Computed values

Formula & Symmetry & experiment & Theory & Mean atomic volume [Å³ per atom] \\
\hline
VGeO4 & Cmmm & - & MACE-MPA-0 (machine-learned potential) & 10 \\
As2 Ga3 In3 P4 & Cm & - & GFN1-xTB (tight binding) & 24 \\
Al1 Ga1 O3 & R3c & - & PET-OMat-S (machine-learned potential) & 9 \\
Cd1 S3 Sn1 & R3m & - & PBE+D3(BJ) & 22 \\
Ag1 Ca1 & Cmcm & volume 27.05 Å³/atom (diffraction) & DFT-r2SCAN & 27 \\
1T-tin diselenide & P-3m1 & volume 25.64 Å³/atom (diffraction) & PBE+D3 & 27 \\
BAl2As2Sb & Imm2 & - & MACE-MPA-0 (machine-learned potential) & 22 \\
tetragonal lanthanum dicarbide & - & volume 16.95 Å³/atom (diffraction) & DFT-PBEsol & 16 \\
rock salt scandium phosphide & - & volume 18.74 Å³/atom (diffraction) & MACE-MPA-0 (machine-learned potential) & 19 \\
Na2SeO4 & Fddd & volume 13.94 Å³/atom (diffraction) & DFT (LDA) & 13 \\
Hf4TeS3O20 & Pm & - & DFT-PBE & 16 \\
As1 Ga1 In1 Sb1 & R3m & - & r²SCAN+D3(BJ)-ATM & 28 \\